In the lab, ScN (Fm-3m) shows a volume of 11.46 Å³/atom (diffraction). When rock-salt ScN (Fm-3m) is calculated with GGA-PBEsol, the atomic volume is 11.1 Å³/atom. We ran GGA-PBE on Ag4GeSiSb4 (Amm2) and found that its atomic volume is 24.9 Å³/atom. In experiments on Mn2SiO4 (Pnma), the volume is 11.62 Å³/atom (diffraction). When cubic Mn2SiO4 (Fd-3m) is calculated with rigid-ion Morse (force field) (remark: not the ground state), the atomic volume is 10.6 Å³/atom. Measurements on unstrained SnSrO3 (Pnma) find a volume of 13.13 Å³/atom (diffraction). When tetragonal SnSrO3 (P4/mbm) (-0.8% biaxial strain in the (001) plane) is calculated with MACE-MPA-0 (machine-learned potential), the atomic volume is 13.6 Å³/atom.